At the DFT (r2SCAN) level, a (100) slab of pyrite-type RhSe₂ shows an E_vac − EF of 4.80 eV. According to r2SCAN+rVV10, a (001) slab of Mg₅In₃ [Fmmm, orthorhombic] has an E_vac − EF of 3.73 eV. At the r2SCAN+rVV10 level, a (111̄) slab of AgMg₂InS₄ [Cm, monoclinic] shows an E_surf of 0.62 J m⁻². At the r2SCAN+U level, Mg4W2O9 [C2/c] (remark: the magnetic order is undecided) shows a maximum atomic magnetic moment μ_max of 0.39 μ_B, a magnetic polarization J of 0.15 T and a lowest energy among non-FM spin configurations, referenced to FM of 0.0 meV per magnetic atom. At the hybrid DFT (HSE06) level, Sc2WO6 [P42/mnm] shows a computed minimum direct band gap of 3.95 eV. According to DFT (r2SCAN), a (0001) slab of Hf₃Sn [P6₃/mmc, hexagonal] has an E_surf of 1.56 J m⁻². At the DFT (r2SCAN) level, a (213̄2) slab of Ta₅Si₃N [P6₃/mcm, hexagonal] shows an E_surf of 2.38 J m⁻². At the r2SCAN+rVV10 level, K₂GeSe₄ [P2₁/c, monoclinic] shows a bulk modulus of 18 GPa. At the r2SCAN+rVV10 level, La₃Y₂Bi₃ [P6₃/mcm, hexagonal] shows a density ρ of 7.91 g cm⁻³, an energy of cohesion of 4.57 eV/atom and a density of states at the Fermi level of 0.69 per eV per atom. According to r2SCAN+rVV10, Ca2Al2S5 [P-3m1] has a net magnetization of 0.00 Bohr magnetons per atom. According to strained cells' stresses (r2SCAN), Mg₇SiN₆ [Ibam, orthorhombic] has a longitudinal elastic constant supplied to AMSET of 250 GPa. At the DFT (r2SCAN) level, ScHf₃N [Pmn2₁, orthorhombic] shows a density ρ of 10.57 g cm⁻³, a signed distance to the hull of all other phases (positive above) of 73 meV per atom, an energy of cohesion of 6.39 eV/atom and a density of states at the Fermi level of 0.68 per eV per atom. At the DD-r2SCANH with spin-orbit coupling level, Cd(OH)Cl [P3̄m1, trigonal] shows an Eg^dir − Eg (DD-r2SCANH) of 0.00 eV. At the r2SCANh level, Pb₂Ti₃O₈ [P2₁/m, monoclinic] (remark: without LO-TO splitting) shows a highest phonon wavenumber at q = 0 (without LO–TO splitting) of 906 cm-1. At the DFT (r2SCAN) level, Sc₃Co₂Ge₃ [Cmcm, orthorhombic] shows a bulk modulus of 115 GPa. At the DFT (r2SCAN) level, a (112̄0) slab of ZrFe₃Si₂ [P6/mmm, hexagonal] shows an E_surf of 2.28 J m⁻². According to DFT (r2SCAN), ordered AlSb₀.₇₅As₀.₂₅ [I4̄2m, tetragonal] has a formation energy per atom of -0.34 eV/atom. At the r2SCAN+rVV10 level, the (100) surface of AlCl3 [C2/m] shows an E_surf of 0.14 J m⁻². At the DFT (r2SCAN) level, the (112) surface of LaGeH [Pnma] shows an E_vac − EF of 3.21 eV. At the DFT (r2SCAN) level, orthorhombic Sr2Si [Pnma] shows an average volume per atom of 33.4 Å3/atom. Experimentally, it has a volume of 33.35 Å³/atom (diffraction). According to vdW-DF3-opt2, Ba2PdCu [P63/mmc] has a net magnetization of 0.00 Bohr magnetons per atom. At the r2SCAN+rVV10 level, BiAsTe₃ [P2₁/m, monoclinic] shows a net magnetization of 0.00 Bohr magnetons per atom. At the r2SCAN+U level, n = 2 Ruddlesden–Popper Sr₃Ti₂O₇ shows a computed VBM–CBM gap of 2.52 eV. Measurements on Sr3Ti2O7 (I4/mmm) find a band gap of 3.2 eV (layered perovskite). According to r2SCAN+rVV10, Sc₃MgIn₄ [I4/mmm, tetragonal] has a density ρ of 5.88 g cm⁻³, a signed distance to the hull of all other phases (positive above) of 24 meV per atom, an energy of cohesion of 3.62 eV/atom and a density of states at the Fermi level of 0.47 per eV per atom. At the hybrid DFT (HSE06) level, Ga₂TeS₂ [I4₁md, tetragonal] shows a computed VBM–CBM gap of 2.88 eV. At the a search for other structures (HSE06, from learned potentials' guesses) level, Na₃Zn₂SbO₆ [C2/m, monoclinic] shows an energy of the lowest competing structure found in a search relative to this crystal of 16 meV per atom. According to DD-r2SCANH with spin-orbit coupling, Sr₂Zn(OH)₆ [P2₁/c, monoclinic] has a computed VBM–CBM gap of 7.52 eV. According to Boltzmann equation in r2SCAN, YbMg2Bi2 [P-3m1] (remark: without scattering by electrons) has a ratio of maximum to minimum directional lattice thermal conductivity at 300 K from the Boltzmann transport equation with the r2SCAN functional of 1.34, a minimum over directions of the lattice thermal conductivity κl at 300 K from r2SCAN Boltzmann transport of 3.41 W/m·K and an average κL at 300 K (BTE, r2SCAN) of 3.80 W/m·K. As measured, it has a thermal conductivity of 2.8 W/(m K) (polycrystal, 95% dense, 295 K, less the electrons' part, laser flash). At the DFT (r2SCAN) level, TmRuZn [Imma, orthorhombic] (remark: 4f moments left out) shows a net magnetization of 0.16 Bohr magnetons per atom. At the hybrid DFT (HSE06) level, SbO(PO4) [P212121] (temperature: 300) shows a c-axis lattice thermal conductivity at 300 K from the Boltzmann transport equation with HSE06 of 4.69 W/m·K. According to derived from AMSET without the carriers' screening of phonons (r2SCAN's bands fitted to HSE06's, with spin-orbit coupling), and from the phonons' Boltzmann equation (r2SCAN+rVV10), Ag₂CdSiTe₄ [I4̄2m, tetragonal] has a peak p-type ZT at 600 K with the lattice thermal conductivity scaled from 300 K of 1.13. At the DFT (r2SCAN) level, Ti₈CN₂ [C2/m, monoclinic] shows a formation energy per atom of -0.92 eV/atom.